| compound | space group | functional | r2SCAN gap with the coupling [eV] | lab value |
|---|---|---|---|---|
| Tl2CdSnS4 | I-42m, tetragonal | r2SCAN + SOC | 0.97 | - |
| Ag3SnCl7 | Cm, monoclinic | r2SCAN + SOC | 1.44 | - |
| Ba6As2PCl3 | C2/m | r2SCAN + SOC | 1.30 | - |
| Ca5N2S2 | C2/m, monoclinic | r2SCAN + SOC | 1.85 | - |
| Na2IrH5 | Pnma, orthorhombic | r2SCAN + SOC | 2.72 | - |
| PdTe2O5 | C2/c, monoclinic | r2SCAN + SOC | 1.04 | - |
| K2AgAlH6 | I4/mmm | r2SCAN + SOC | 0.86 | - |
| C26H24N6O8 | P-1, triclinic | r2SCAN + SOC | 2.26 | - |
| C11H12Cl2 | P-1, triclinic | r2SCAN + SOC | 4.87 | - |
| C12H14O10 | P-1 | r2SCAN + SOC | 3.29 | - |
| PdTiSe2 | C2/m | r2SCAN + SOC | 0.60 | - |
| AuAlAt4 | I-4, tetragonal | r2SCAN + SOC | 1.02 | - |
| GaSnI2Cl | Cmcm, orthorhombic | r2SCAN + SOC | 1.86 | - |
| NiZr2S4 | Cm, monoclinic | r2SCAN + SOC | 0.18 | - |
| C10H21Br2N3 | P21, monoclinic | r2SCAN + SOC | 4.19 | - |
| Na2NiTeO6 | P-31c, trigonal | r2SCAN + SOC | 1.74 | - |
| CdCN3H6Br3 | C2/c | r2SCAN + SOC | 3.81 | - |
| K2NaCa2TiSi7O19(OH) | P-1 | r2SCAN + SOC | 4.02 | - |
| C26H34N2O4S4 | P-1, triclinic | r2SCAN + SOC | 1.10 | - |
| HfFeRuSi | F-43m, cubic | r2SCAN + SOC | 0.56 | - |
| C15H17NO | P21, monoclinic | r2SCAN + SOC | 3.88 | - |
| Zr3Ni4Bi2Sb2 | I-42m, tetragonal | r2SCAN + SOC | 0.66 | - |
| NaAlTi3O8 | Cm | r2SCAN + SOC | 3.06 | - |
| SrCa3Mg4Si8O24 | P2, monoclinic | r2SCAN + SOC | 5.91 | - |
| ThTe3 (thorium tritelluride) | P21/m, monoclinic | r2SCAN + SOC | 0.52 | - |
| InPO4 (indium phosphate) | Pnma, orthorhombic | r2SCAN + SOC | 3.74 | InPO4 (Cmcm): band gap 3.8 eV |
| Cs2NaBiCl6 | Fm-3m | r2SCAN + SOC | 3.21 | optical gap 3.1 eV (powder, diffuse reflectance) |
| In5ICl4 | C2/m, monoclinic | r2SCAN + SOC | 1.05 | - |
| Hf7SiO16 | P1, triclinic | r2SCAN + SOC | 4.95 | - |
| Sc2NiPdSb2 | Pm, monoclinic | r2SCAN + SOC | 0.13 | - |
| Hf2Pt2InBi | I-42d, tetragonal | r2SCAN + SOC | 0.80 | - |
| orthorhombic cesium molybdate | - | r2SCAN + SOC | 5.09 | - |